{"compound": "Y3CuZn3Si2", "space_group": "P-62m, no. 189", "method": "DFT (PBEsol)", "ΔHf [eV per atom]": -0.6}
{"compound": "Ta4W", "space_group": "R-3m, no. 166", "method": "DFT (PBEsol)", "lowest q = 0 optical phonon frequency ν_opt (minus sign if imaginary) [cm-1]": 130.9}
{"compound": "Ca4SeTe3", "space_group": "Cmmm", "system": "+3% uniaxial strain along [010]", "method": "r2SCAN+SOC", "calculated minimum direct energy gap [eV]": 1.763}
{"compound": "Cd2MnI5Cl", "space_group": "Cm, no. 8", "method": "optB86b-vdW", "net magnetic moment μ [μ_B/atom]": 0.6}
{"compound": "ordered AlAs0.5Sb0.5", "space_group": "P3m1, no. 156", "method": "TASK", "directionally averaged hole effective mass (harmonic mean) [m_e]": 0.295}
{"compound": "V3Al4", "space_group": "Immm, no. 71", "method": "WC", "N(E) within ~0.2 eV of EF [states/eV per atom]": 0.795}
{"compound": "β-Ga2O3", "system": "ε_[010] = +2%, uniaxial", "observed": "unstrained Ga2O3 (β, C2/m): thermal conductivity = 0.2 W/(cm K)", "method": "DFT (PBEsol)", "lowest q = 0 optical phonon frequency ν_opt (minus sign if imaginary) [cm-1]": 104.9, "orientation-averaged phonon thermal conductivity at room temperature [W m⁻¹ K⁻¹]": 13.86, "orientation-averaged phonon thermal conductivity at room temperature for isotopically pure material [W m⁻¹ K⁻¹]": 13.97}
{"compound": "Ti2Ta2C3", "space_group": "C2/m", "method": "DFT (r2SCAN)", "calculated band-gap energy [eV]": 0.0}
{"compound": "KInGe2O6", "space_group": "C2/c, no. 15", "method": "PBEsol+D3", "calculated band-gap energy [eV]": 2.4}
{"compound": "SrRhF6", "space_group": "R-3, no. 148", "method": "DFT (r2SCAN)", "ΔHf [eV per atom]": -2.7}
{"compound": "Mg2LaAg", "space_group": "F-43m, no. 216", "method": "DFT (r2SCAN)", "λep": 0.254, "conduction-electron mean free path at room temperature [nm]": 7.507}
{"compound": "ordered MgSe0.5Te0.5", "space_group": "R-3m, no. 166", "system": "ε_[1-100] = -0.5%, uniaxial", "method": "DD-RSH-CAM", "calculated minimum direct energy gap [eV]": 2.102}
{"compound": "In5N4P", "space_group": "R3m, no. 160", "method": "optB88-vdW", "remark": "doubtful: it includes the strain energy of another functional's geometry", "ΔHf [eV per atom]": 0.0}
{"compound": "HfTiZnIn", "space_group": "P4mm, no. 99", "system": "under biaxial strain of +2.4% in the (001) plane, other dimensions fixed", "method": "DFT-LDA", "N(E) within ~0.2 eV of EF [states/eV per atom]": 1.005, "mean Fermi velocity ⟨vF⟩ [10⁵ m/s]": 2.410, "total energy per atom referenced to zero strain [meV atom⁻¹]": 15.14, "mean in-plane stress σ∥ (positive = tensile) [GPa]": 5.779}
{"compound": "WInO4", "space_group": "Cmmm, no. 65", "system": "under biaxial strain of +3% in the (001) plane, other dimensions fixed", "method": "DFT (PBEsol)", "N(E) within ~0.2 eV of EF [states/eV per atom]": 0.217, "total energy per atom referenced to zero strain [meV atom⁻¹]": 26.97, "mean in-plane stress σ∥ (positive = tensile) [GPa]": 10.97}
{"compound": "PdPtNi2GeSi", "space_group": "P4mm, no. 99", "system": "[110] axis strained by -2.4%, remaining dimensions unchanged", "method": "MACE-MPA-0 (machine-learned potential)", "total energy per atom referenced to zero strain [meV atom⁻¹]": 6.687, "uniaxial stress σ (positive in tension) [GPa]": -7.008}
{"compound": "Ti2Ni3", "space_group": "C2/m", "method": "hybrid DFT (HSE06)", "remark": "doubtful: it includes the strain energy of another functional's geometry", "ΔHf [eV per atom]": -0.3}
{"compound": "Ta2Nb2W4B3C", "space_group": "Cm, no. 8", "method": "PET-OMat-S (machine-learned potential)", "volume per atom [Å³/atom]": 14}
{"compound": "In2Ga2AlSb5", "space_group": "R3m", "method": "PET-MAD-S 1.6 (machine-learned potential)", "remark": "without LO-TO splitting", "highest phonon wavenumber at q = 0 (without LO–TO splitting) [cm-1]": 313}
{"compound": "ordered Cd0.2Zn0.8Se", "space_group": "I-4m2, no. 119", "method": "DFT (PBEsol)", "lowest q = 0 optical phonon frequency ν_opt (minus sign if imaginary) [cm-1]": 40.78}
{"compound": "CSi3Ge4", "space_group": "R3m", "method": "LAK", "remark": "doubtful: it includes the strain energy of another functional's geometry", "ΔHf [eV per atom]": 0.4}
{"compound": "Zr2GaSb3", "space_group": "P-4m2, no. 115", "system": "+3.6% shear deformation between [100] and [001]", "method": "r2SCAN-L", "N(E) within ~0.2 eV of EF [states/eV per atom]": 0.375, "total energy per atom referenced to zero strain [meV atom⁻¹]": 4.795, "shear stress σs [GPa]": 1.890}
{"compound": "Zr2WTi3", "space_group": "R-3m", "method": "vdW-DF2", "N(E) within ~0.2 eV of EF [states/eV per atom]": 1.970}
{"compound": "LiO", "space_group": "P-62m, no. 189", "system": "[1-100] axis strained by +3%, remaining dimensions unchanged", "observed": "unstrained LiO (P63/mmc): optical gap = 3.0 eV (powder, 295 K, UV/Vis diffuse reflectance)", "method": "hybrid DFT (HSE06)", "calculated band-gap energy [eV]": 4.1}